DFT results

1. NbV2Mo (space group P4/mmm, tetragonal), neutral Nb_Mo defect, periodic cell with 32 atoms: HSE06 density of states within about 0.4 eV of the Fermi level 1.099 states/eV per atom
2. CoPbO6At (space group P312, trigonal), neutral H_i defect, relative to the pure elements, supercell of 27 atoms: r2SCAN formation energy 2.41 eV
3. V7Co (space group I4/mmm, tetragonal), (100) slab, 6.2 Å slab: PBEsol density of states within about 0.2 eV of the Fermi level 1.352 states/eV per atom
4. Cs2PdI2Cl4 (space group I4/mmm): HISS calculated band gap 2.47 eV
5. NiPtSe4 (space group P1, triclinic): r2SCAN (remark: doubtful: it includes the strain energy of another functional's geometry) formation energy -0.37 eV/atom
6. Ti4Mo3Al9 (space group P4/mmm), W substituting for Ti (site 2 of 3), 1 in 8: PBEsol density of states within about 0.4 eV of the Fermi level 0.614 states/eV per atom
7. KB2SbO6 (space group R-3, rhombohedral), neutral O_i defect, relative to the pure elements, supercell of 40 atoms: SevenNet-0 (machine-learned potential) formation energy 1.78 eV
8. matlockite-type BaFI (space group P4/nmm, tetragonal), (100) slab, 4.6 Å slab: SevenNet-0 (machine-learned potential) surface energy 0.16 J/m2
9. 2H-NbSe2 (space group P6_3/mmc, hexagonal), S_Se defect, 1 out of 16: rev-vdW-DF2 (remark: doubtful: the cells may differ in a second way, such as a distortion that only some of them made, so their differences needn't come from the stated change) density of states within about 0.4 eV of the Fermi level 0.703 states/eV per atom
10. TaB2 (space group I4_1/amd, tetragonal), (100) slab, 9.5 Å slab: HSE06 calculated band gap 0.00 eV; vs experiment: bulk TaB2 (P6/mmm): band gap = 0 eV (metallic, no gap)
11. VCr7 (space group I4/mmm, tetragonal), (100) slab, 8.0 Å slab: HSE06 work function 4.93 eV
12. TaNb12Sb3 (space group Pmmm, orthorhombic): HSE06 formation energy -0.35 eV/atom
13. CuBi3O6 (space group P2/m), (110) surface, 12.6 Å film: vdW-DF3-opt2 calculated smallest direct gap 0.427 eV
14. Sr2AlNbO6 (space group Fm-3m, cubic), Mn_Nb defect, 1 out of 4: PBEsol+DMFT largest lasting moment of a d shell in the paramagnet 2.895 μB, largest instantaneous moment of a d shell 3.146 μB
15. WSTe (space group Pm, monoclinic), 2D form, 1-layer: sX-LDA calculated smallest direct gap 1.423 eV
16. Rb2SnSb2 (space group Ibam), neutral Rb vacancy, 30-atom cell: AM05 (remark: doubtful) net spin moment of the cell 0.431 μB, largest spin moment on one atom 0.081 μB
17. Ca5S4Se (space group C2/m, monoclinic), (010) slab, 6.0 Å slab: PBEsol+D3 calculated band gap 1.31 eV
18. Cd5ZnSTe5 (space group Pmm2): r2SCAN calculated widest gap near the Fermi level 1.099 eV, calculated gap between filled and empty levels 1.099 eV
19. VH4O2I2 (space group C2/m, monoclinic): PBEsol+SOC net magnetic moment 0.33 μB/atom
20. Pd3Pb2Se2 (space group R-3m, rhombohedral), Sb_Pb defect (6-fold site), 1 out of 8: rev-vdW-DF2 (remark: doubtful: it includes the strain energy of another functional's geometry) substitution energy 0.43 eV
21. Ga2GeSe (space group I-42d, tetragonal): r2SCAN elastic constant C44 44.83 GPa, Poisson's ratio (Hill average) 0.251, longitudinal speed of sound in a polycrystal 4.603 km/s, transverse speed of sound in a polycrystal 2.655 km/s, elastic Debye temperature 305.2 K
22. SrHN (space group I4mm, tetragonal), (110) slab, 10.6 Å slab: WC (remark: doubtful: it includes the strain energy of another functional's geometry) surface energy 0.24 J/m2
23. RuCu3Al4 (space group P4/mmm, tetragonal), In_Al defect, 1 out of 16: PBEsol substitution energy 1.19 eV
24. L12 TiRh3, Bi_Ti defect, 1 out of 8: r²SCAN+SOC density of states within about 0.4 eV of the Fermi level 0.807 states/eV per atom
25. AgInSn3 (space group C2/m, monoclinic), (001) slab, 5.8 Å slab: HISS calculated band gap 0.00 eV
26. ScMnFeB2 (space group I-4m2, tetragonal), Cl_B defect, 10% Cl substitution: HSE06 density of states within about 0.4 eV of the Fermi level 0.277 states/eV per atom, spin polarisation near the Fermi level 13.67 %, net spin moment of the cell 20.27 μB, largest spin moment on one atom 2.879 μB
27. Mg4Pd9AuP4 (space group Cm, monoclinic), closely spaced impurity pair: r²SCAN+D3(BJ)-ATM+SOC density of states within about 0.4 eV of the Fermi level 0.237 states/eV per atom
28. Mg3Hg2Se5 (space group I-4m2, tetragonal), P_Se defect (next to 4 Hg), 1 out of 25: PBEsol (remark: doubtful) substitution energy 1.30 eV
29. Mg3Rh3Ge (space group R-3m), neutral Mg vacancy, 28-atom cell: HSE06 density of states within about 0.4 eV of the Fermi level 0.219 states/eV per atom
30. V5Cr3, (110) surface slab, film thickness ~8 Å: MS1 density of states within about 0.2 eV of the Fermi level 1.014 states/eV per atom
31. La3Sb (space group Pm-3m, cubic), (311) slab, 8.9 Å slab: PBEsol density of states within about 0.2 eV of the Fermi level 1.366 states/eV per atom
32. tau-Co20Al3B6: PBEsol density of states within about 0.4 eV of the Fermi level 1.086 states/eV per atom, spin polarisation near the Fermi level -42.55 %, largest spin moment on one atom 1.140 μB; vs experiment: ordered moment = 0.6 μB (for Co, thermomagnetic measurement)